Calculated properties

hexagonal Mg4IrNiIn2 (P-6m2) was studied in LDA, where its energy of formation equals -0.26 eV per atom. Within r2SCAN+rVV10, orthorhombic GeH3BrClF (Pnma) is found to have a hole mass (harmonic mean over directions) of 2.492 m_e. Within rVV10, monoclinic C6H6IP (P21/m) (-2.4% [010] uniaxial strain, lateral dimensions fixed) is found to have a mean electron mass of 1.17 electron masses. tetragonal LaGd2SnO (P4/mmm) was studied in HSE06 (remark: not the ground state), where its net moment equals 3.20 μB per atom. Within BEEF-vdW, tetragonal NbRuN (P4/nmm) is found to have an elastic constant C33 of 388.8 GPa, an elastic constant C44 of 128.1 GPa, a Poisson's ratio (Hill average) of 0.274, a longitudinal speed of sound in a polycrystal of 6.999 km/s, a transverse speed of sound in a polycrystal of 3.908 km/s and an elastic Debye temperature of 562.6 K. trigonal CaH2S2 (P-3m1) was studied in HISS, where its calculated smallest direct gap equals 5.518 eV. Within PBEsol, Ga5P2As3 (I-4m2) is found to have a calculated smallest direct gap of 0.915 eV. In the lab, GaAs0.6P0.4 (alloy, F-43m) shows a band gap of 1.91 eV (300 K). tetragonal Sr5Mn5O13 (P4/m) was studied in v2-sregTM (remark: not the ground state), where its density of states within about 0.4 eV of the Fermi level equals 0.080 states/eV per atom, its spin polarisation near the Fermi level equals 97.34 % and its largest spin moment on one atom equals 3.490 μB. trigonal AuNiCo6In4 (P3m1) (with the lattice vectors of AuAgCo6In4) was studied in vdW-DF2, where its density of states within about 0.4 eV of the Fermi level equals 1.175 states/eV per atom, its spin polarisation near the Fermi level equals -58.76 % and its largest spin moment on one atom equals 1.772 μB. Cs2MnF4 (I4/mmm) was studied in HSE06 (remark: not the ground state), where its density equals 4.659 g/cm³, its mean distance to the nearest neighbour equals 2.403 Å, its lattice constant a equals 4.371 Å, its lattice constant c equals 14.80 Å and its mean distance from the F site to its first shell of neighbours equals 2.155 Å. Experimentally, Cs2MnF4 (I4/mmm) has a = 4.31, c = 14.63 Å (tetragonal, high-temperature form, X-ray powder diffraction). Within PET-OMat-S (machine-learned potential), orthorhombic YRu2GaC (Cmcm) is found to have a shear modulus (Hill average) of 47.67 GPa, a Young's modulus (Hill average) of 129.3 GPa, a Poisson's ratio (Hill average) of 0.357, a longitudinal speed of sound in a polycrystal of 5.241 km/s, a transverse speed of sound in a polycrystal of 2.473 km/s and an elastic Debye temperature of 329.6 K. trigonal SrSn2Te3 (P-3m1) was studied in HSE12, where its elastic constant C13 equals 30.84 GPa, its elastic constant C33 equals 64.79 GPa, its elastic constant C44 equals 38.59 GPa, its Poisson's ratio (Hill average) equals 0.242, its longitudinal speed of sound in a polycrystal equals 3.623 km/s and its transverse speed of sound in a polycrystal equals 2.115 km/s. Within LAK, Ba4SbTe2I (I4/mmm) is found to have an energy of formation of -1.82 eV per atom. Within SevenNet-l3i5 (machine-learned potential), cubic Fe8Co4PbGe3 (P-43m) (remark: without LO-TO splitting) is found to have a top optical phonon of 264 cm⁻¹. CuAg3 (Pm-3m) was studied in r²SCAN, where its volume equals 15.9 Å³ per atom. trigonal Fr2SnH6 (P-3m1) was studied in PBEsol (remark: doubtful), where its mean electronic relative permittivity equals 4.177 and its long-wavelength refractive index (mean over directions) equals 2.044. Within PET-OMAD-S (machine-learned potential), monoclinic Mn6Fe3Co2Ni (Cm) (+1% biaxial strain parallel to (001)) is found to have a volume of 10.2 Å³ per atom. orthorhombic Y2MoCo2 (Immm) was studied in vdW-DF-cx, where its density of states within about 0.2 eV of the Fermi level equals 0.883 states/eV per atom. Sr3Cu2Zn2As4 (P-3m1) (-1.2% biaxial strain in the (0001) plane) was studied in HSE06, where its calculated band gap equals 0.52 eV. Within HSE06, tetragonal NaZn2AlSe4 (I-42m) is found to have a calculated smallest direct gap of 2.713 eV. monoclinic CdSr2O3 (C2/c) was studied in HSE06, where its energy relative to the Immm order equals 0.506 meV/atom. Within r²SCAN, tetragonal Co4PtAl5 (P4/mmm) (+1.6% biaxial strain parallel to (001)) is found to have a density of states within about 0.2 eV of the Fermi level of 0.416 states/eV per atom, an energy relative to the unstrained cell of 5.539 meV/atom and a mean in-plane stress, positive in tension of 4.433 GPa. tetragonal Al2SnTe (I-42d) was studied in LAK, where its hole mass (harmonic mean over directions) equals 0.312 m_e. rhombohedral BaAl2PbO6 (R-3) was studied in PBEsol, where its volume equals 14.8 Å³ per atom.